Mg2CdZnTe4 in P-4m2, +3% biaxial strain in the (110) plane; WC; V/N 33.2 Å3/atom
AgHfTi in P4/nmm, #129; MACE-MPA-0 (machine-learned potential); V/N 18.8 Å3/atom
AgBa$_2$Sr in P4mm, #99; HSE06; V/N 47.7 Å3/atom
tetragonal tungstic oxide in P4/ncc, #130, under biaxial strain of +1% in the (001) plane; HSE06 (remark: doubtful); V/N 13.9 Å3/atom [experiment: unstrained WO3 (P4/ncc): volume = 13.74 Å³/atom (diffraction)]